* tetragonal TlInSe2 [I-4m2]: HSEsol ΔEf -0.57 eV per atom
* chalcopyrite-type ZnSiP2: r²SCAN+rVV10 net magnetic moment μ 0.00 μB/atom
* Ca2ThHfO6 [P21/c]: DFT (r2SCAN) net magnetic moment μ 0.00 μB/atom
* orthorhombic Li3AgO2 [Iba2]: DFT (r2SCAN) cell volume per atom 10.5 Å3/atom
* cubic Os3Rh [Pm-3m]: DFT-PBE calculated energy band gap 0.00 eV
* monoclinic Cu3PSeS3 [Pc]: DFT (r2SCAN) ε∞ (r2SCAN) 9.28
* cubic Lu13Ni6 [Im-3]: DFT (r2SCAN) ρ_calc 9.99 g cm⁻³, ΔE vs. competing phases 84 meV per atom, energy of cohesion 4.65 eV per atom, electronic density of states at the Fermi level N(EF) 0.97 per eV per atom
* trigonal CaZn2P2 [P-3m1]: DFT-PBE cell volume per atom 19.4 Å3/atom; vs experiment: volume = 19.31 Å³/atom (diffraction)
* tetragonal V5Ga2Ge [I4/mcm], spin-paired calculation: DFT-PBE K0 165 GPa
* monoclinic Ti3Se3SBr4 [Pm]: r²SCAN+rVV10 net magnetic moment μ 0.00 μB/atom
* monoclinic CrCO3 [C2/m], u: 7.3, double counting: following, kelvin: 600: PBEsol+DMFT at 600 K with U = 7.3 eV, paramagnetic DMFT-calculated electronic gap of the paramagnet 3.9 eV, largest long-time local moment (z component, paramagnetic DMFT) 3.9 μB, largest DMFT instantaneous on-site magnetic moment (z component) 3.98 μB
* monoclinic Rb2FeI4 [P21]: DFT (r2SCAN) ρ_calc 3.85 g cm⁻³, energy of cohesion 2.75 eV per atom
* orthorhombic FeZrOF5 [Cmc21]: DFT-PBE ρ_calc 3.19 g cm⁻³, ΔE vs. competing phases 24 meV per atom, energy of cohesion 5.43 eV per atom
* orthorhombic SrZrO3 [Pnma]: diffusion Monte Carlo on cohesion (with LDA's fixed nodes) DMC cohesive energy 6.86 eV per atom
* B19 WIr: DFT (r2SCAN) cell volume per atom 14.9 Å3/atom; vs experiment: volume = 14.78 Å³/atom (diffraction)
* orthorhombic Mn2Fe2Si [P212121]: DFT (r2SCAN) cell volume per atom 12.7 Å3/atom